crystal  space group  lab value  functional  computed lowest direct band-gap energy E_dir [eV]
orthorhombic Rb4AuBr3  Cmmm  -  WC  3.448
high-temperature hexagonal BaAl2O4  -  BaAl2O4 (P63): optical gap = 6.5 eV (roughly, at 10 K, by ultraviolet excitation spectroscopy, on a powder)  DD-PBE0  7.435